Calculated properties

PET-MAD-S 1.6 (machine-learned potential) gives ScPdSi [P63/mmc, #194] a C44 of 63.54 GPa, a polycrystalline Poisson's ratio ν (Hill average) of 0.270, a polycrystalline longitudinal sound velocity of 5.880 km s⁻¹, an aggregate shear-wave velocity VS of 3.303 km s⁻¹ and a Debye temperature from elastic constants of 429.9 K. Experimentally, ScPdSi (orthorhombic TiNiSi type, Pnma) has a Debye temperature of 354 K (calorimetric, heat capacity).
PET-OMat-S (machine-learned potential) gives La2AgCuSi2 [P-6m2, #187] a C44 of 40.07 GPa, a polycrystalline Poisson's ratio ν (Hill average) of 0.282, a polycrystalline longitudinal sound velocity of 4.522 km s⁻¹, an aggregate shear-wave velocity VS of 2.493 km s⁻¹ and a Debye temperature from elastic constants of 292.4 K.
MACE-MPA-0 (machine-learned potential) predicts that SrLa2HfO6 [R3, #146] has a C44 of 45.64 GPa, a polycrystalline Poisson's ratio ν (Hill average) of 0.306, a polycrystalline longitudinal sound velocity of 5.107 km s⁻¹, an aggregate shear-wave velocity VS of 2.699 km s⁻¹ and a Debye temperature from elastic constants of 354.4 K.
Stillinger-Weber (force field) gives Cd3Zn2SSe4 [R3m] a C44 of 26.53 GPa, a polycrystalline Poisson's ratio ν (Hill average) of 0.276, a polycrystalline longitudinal sound velocity of 4.361 km s⁻¹, an aggregate shear-wave velocity VS of 2.427 km s⁻¹ and a Debye temperature from elastic constants of 275.1 K.
PET-OMat-S (machine-learned potential) gives Sc2Ag3 [I4/mmm, #139] a C44 of 42.92 GPa and a polycrystalline Poisson's ratio ν (Hill average) of 0.330.
PET-OMAD-S (machine-learned potential) predicts that InScAu2Si2 [P-6m2, #187] has a C44 of 37.30 GPa, a polycrystalline Poisson's ratio ν (Hill average) of 0.295, a polycrystalline longitudinal sound velocity of 4.156 km s⁻¹, an aggregate shear-wave velocity VS of 2.241 km s⁻¹ and a Debye temperature from elastic constants of 284.4 K.
MACE-MPA-0 (machine-learned potential) predicts that InSn3 [I4/mmm] has a C44 of 12.60 GPa and a polycrystalline Poisson's ratio ν (Hill average) of 0.428.